First-principles data

r2SCAN+U run on trigonal CoMgO6Te (No. 149) finished: occupation n_2p per O atom = 5.0, mean energy of the filled oxygen 2p states measured from the valence band edge = -2.78 eV
r²SCAN run on tetragonal FeZr2 (No. 140) (remark: metallic, and in good metals electrons carry most of the heat) finished: B/G = 5.48, longitudinal wave speed cL = 4.26 km s⁻¹, transverse speed of sound = 1.63 km s⁻¹, vm = 1.85 km s⁻¹, characteristic Debye temperature Θ = 207 K, minimum lattice thermal conductivity κ_min = 0.59 W m⁻¹ K⁻¹; vs measured: Debye temperature 261 K (polycrystal, calorimetric, relaxation calorimetry)
r²SCAN run on orthorhombic AlMg14Zn (No. 38) finished: Im ε_inter at ħω = 3 eV = 2.7, Im ε_inter at ħω = 5 eV = 0.51
r²SCAN run on LaPtAg (Pnma) finished: density of states at the Fermi energy including spin-orbit interaction = 0.43 per eV per atom
r2SCAN+rVV10 run on CaY2Te4 (Imma) finished: shear modulus μ = 25.1 GPa, modulus of elasticity = 61.5 GPa, Poisson's ratio ν = 0.23, density = 5.07 g/cm^3, incompressibility K = 37.5 GPa, universal elastic anisotropy index = 0.51
r2SCAN+rVV10 run on Cs2NaCaCl5 (Cmc21) finished: effective mass of electrons = 0.64 m_e
r²SCAN run on W2Ga5 (P4/mbm) (remark: metallic, and in good metals electrons carry most of the heat) finished: B/G = 2.08, longitudinal wave speed cL = 4.91 km s⁻¹, transverse speed of sound = 2.66 km s⁻¹, vm = 2.97 km s⁻¹, characteristic Debye temperature Θ = 351 K, minimum lattice thermal conductivity κ_min = 0.90 W m⁻¹ K⁻¹
r²SCAN run on Mg2Ru7O18 (P-1) finished: orbital-resolved DOS at EF for Ru 4d (eV⁻¹ per Ru atom) = 0.33, orbital-resolved DOS at EF for O 2p (eV⁻¹ per O atom) = 0.064